Simulation summary

formula & space group & case & theory & remark & result & measured \\
\hline
Ag$_2$ZnPbSe$_4$ & I$\bar{4}$, tetragonal & - & DFT-PBEsol & - & bulk modulus 54 GPa & - \\
Y$_2$C electride & R$\bar{3}$m, rhombohedral & ε$_{biax}$ = -0.8% in the (0001) plane & DFT-PBEsol & - & volume 22.0 Å³ per atom & unstrained Y2C (R-3m): volume 22.71 Å³/atom (diffraction) \\
BaCaAg$_2$Sn$_2$ & Imm2, orthorhombic & ε$_{biax}$ = -0.75% in the (100) plane & MACE-MPA-0 (machine-learned potential) & - & volume 27.9 Å³ per atom & - \\
CoRh3Fe2Ga2 & Fmmm & - & hybrid DFT (HSE06) & - & bulk modulus 194 GPa & - \\
Hf$_3$Se$_2$ & I4/mmm, tetragonal & - & HSE12s & - & calculated E$_{gap}$ 0.00 eV & - \\
CsSiSe$_3$ & P$\bar{1}$, triclinic & - & DFT-PBEsol & - & calculated direct gap E$_g$,dir 1.781 eV & - \\
ZrAgGa2 & P4/mmm & - & hybrid DFT (HSE06) & - & volume 17.6 Å³ per atom & - \\
YAP (YAlO$_3$) & - & ε$_{biax}$ = -0.8% in the (001) plane & DFT-PBEsol & - & volume 10.0 Å³ per atom & unstrained YAlO3 (P63/mmc): volume 12.34 Å³/atom (diffraction) \\
Mg4GeSe5 & I4/m & - & DFT (LDA) & - & enthalpy of formation -1.07 eV atom⁻¹ & - \\
Y4Au3Li & P4/mmm & +1.2% biaxial strain in the (001) plane & DFT-PBEsol & without LO-TO splitting & highest-frequency Γ mode without LO–TO splitting 326 cm⁻¹ & - \\
Ti$_3$CoRh$_2$ & P4/mmm, tetragonal & - & DFT-PBEsol & doubtful & spin polarization around the Fermi energy 3.78 % & - \\
Ti$_8$Pd & I4/mmm, tetragonal & - & DFT-PBEsol & - & lowest zone-center optical phonon frequency (negative if imaginary) -90.59 cm⁻¹ & - \\
Y$_2$ScAg & P4mm, tetragonal & - & DFT (LDA) & - & electronic DOS in a window of about ±0.2 eV centered on the Fermi energy 1.454 states/eV per atom; ⟨v$_F$⟩ 2.322 10⁵ m/s & - \\
δ1-MoN & - & - & r2SCAN+rVV10 & - & electronic DOS in a window of about ±0.2 eV centered on the Fermi energy 0.528 states/eV per atom; ⟨v$_F$⟩ 6.526 10⁵ m/s & - \\
1T-VSe2 & P-3m1 & -1.6% biaxial strain in the (0001) plane & DFT (LDA) & doubtful & lowest zone-center optical phonon frequency (negative if imaginary) 154.3 cm⁻¹ & - \\
Cs$_2$Sb$_2$STe$_2$Se & P1, triclinic & - & optB86b-vdW & - & directional harmonic mean hole mass ⟨1/m$_h$*⟩⁻¹ 1.312 m_e & - \\
GaAlNAs & P$\bar{4}$m2, tetragonal & - & DFT-PBEsol & - & Θ$_D$ (elastic) 425.8 K & - \\
SrMg$_3$S$_4$ & P4/mmm, tetragonal & - & DFT-PBEsol & - & enthalpy of formation -1.55 eV atom⁻¹ & - \\
Ta2NbMo3 & R-3m & - & PET-OMAD-S (machine-learned potential) & without LO-TO splitting & highest-frequency Γ mode without LO–TO splitting 370 cm⁻¹ & - \\
BaMg & Pmma, orthorhombic & - & vdW-DF3-opt2 & - & volume 40.0 Å³ per atom & - \\
Sr$_2$BiSbO$_6$ & R$\bar{3}$, rhombohedral & - & r2SCAN+rVV10 & - & enthalpy of formation -2.30 eV atom⁻¹ & - \\
Ga$_3$AlNAs$_3$ & Amm2, orthorhombic & - & GFN1-xTB (tight binding) & - & lowest zone-center optical phonon frequency (negative if imaginary) 33.98 cm⁻¹ & - \\
HfIr$_4$Al$_3$ & P4/mmm, tetragonal & - & PET-OMat-S (machine-learned potential) & - & lowest zone-center optical phonon frequency (negative if imaginary) 78.19 cm⁻¹ & - \\
Be3CdZn3Te7 & R3m & - & DFT (r2SCAN) & - & calculated E$_{gap}$ 1.89 eV & - \\